Calculated properties

formula & space group & experiment & method & remark & result \\
\hline
CuAu-I ordered InGaAs2 & P-4m2 & Ga0.5In0.5As (alloy, F-43m): band gap 0.72 eV (polycrystal, 300 K, direct, n = 5e16 to 2.5e18 cm-3, photoconductivity) & B3LYP & doubtful: the run may have ended in a false, metastable or unconverged electronic or spin state & calculated smallest valence-to-conduction band gap at the same k-point 0.333 eV \\
TlI-type thallium chloride & - & TlCl (Pm-3m): volume 29.68 Å³/atom (diffraction) & LDA & - & V/N 27.5 A^3/atom \\